DFT results

L12 FePt3 (+1.5% uniaxial strain along [110]) was studied in MEAM (force field) (remark: not the ground state), where its average volume per atom equals 14.3 Å³/atom. When unstrained FePt3 (Pm-3m) is measured, the volume is 14.42 Å³/atom (diffraction).
Within SevenNet-0 (machine-learned potential), Ir2Co5NiGe4 (Fmm2) (remark: doubtful: the cell is unstable against strain in DFT) is found to have a VRH shear modulus G of 13.24 GPa, an E_VRH of 38.64 GPa, an isotropic Poisson ratio (VRH) of 0.460, a polycrystalline longitudinal sound velocity of 4.002 km/s, a speed of sound (shear waves, polycrystal) of 1.093 km/s and a Debye temperature derived from elastic moduli of 158.5 K.
InCdVBr6 (P312) was studied in r²SCAN, where its E_form equals -1.13 eV atom⁻¹.
Sr2AlIn3 (Cm) was studied in MACE-MPA-0 (machine-learned potential) (remark: without LO-TO splitting), where its ω_max(Γ) equals 215 cm-1.
Within PET-OMat-S (machine-learned potential), IrPtGe (F-43m) is found to have a lowest zone-center optical phonon frequency (negative if imaginary) of 153.9 cm-1.
gadolinium oxyfluoride (GdOF) (R-3m) was studied in r2SCAN0, where its max. atomic spin moment ms equals 6.902 Bohr magnetons.
Ga3AlN3Sb (Cm) (+1.2% biaxial strain in the (001) plane) was studied in GGA-PBEsol, where its density of states within about 0.2 eV of the Fermi energy equals 0.044 states/eV per atom, its E_strained − E_unstrained equals 1.940 meV atom⁻¹ and its average of the two in-plane principal stresses (tension taken as positive) equals 1.787 GPa.
In3AuO6 (P-1) was studied in MACE-MPA-0 (machine-learned potential), where its VRH shear modulus G equals 48.78 GPa, its E_VRH equals 130.9 GPa, its maximum zone-centre vibrational frequency of the computational cell equals 582.1 cm-1, its isotropic Poisson ratio (VRH) equals 0.342, its polycrystalline longitudinal sound velocity equals 4.980 km/s and its speed of sound (shear waves, polycrystal) equals 2.438 km/s.
Ca2AuN (R-3m) was studied in PET-OMat-S (machine-learned potential) (remark: without LO-TO splitting), where its ω_max(Γ) equals 392 cm-1.
Within r²SCAN, TiPt4Al (Cmmm) is found to have a cell parameter a of 4.056 Å, a b-axis length of 11.19 Å, a cell length c of 3.982 Å, a crystallographic density Dx of 15.72 g/cm3, a nearest-neighbor distance averaged over all atoms of 2.623 Å and a minimum first-shell coordination distance d_min of Pt of 2.607 Å.
ScAgGa (Cmcm) was studied in r2SCAN+rVV10, where its average volume per atom equals 18.2 Å³/atom.
La2InSbTe6 (Cm) was studied in HSE06+D3(BJ), where its theoretical electronic band gap equals 0.91 eV.
W2Ru3Al (P4/mmm) was studied in HSE06, where its average volume per atom equals 14.1 Å³/atom.
Within PET-OMat-S (machine-learned potential), TiTa4Mo (C2/m) (+0.75% uniaxial strain along [100]) is found to have an E_strained − E_unstrained of 0.434 meV atom⁻¹ and an axial stress under uniaxial loading (tensile positive) of 1.051 GPa.
MgHgTe2 (P-4m2) was studied in PET-OMAD-S (machine-learned potential), where its average volume per atom equals 33.9 Å³/atom.
Sc2Ga3AlN6 (Cmmm) was studied in r²SCAN, where its theoretical smallest valence-to-conduction band gap at the same k-point equals 1.395 eV.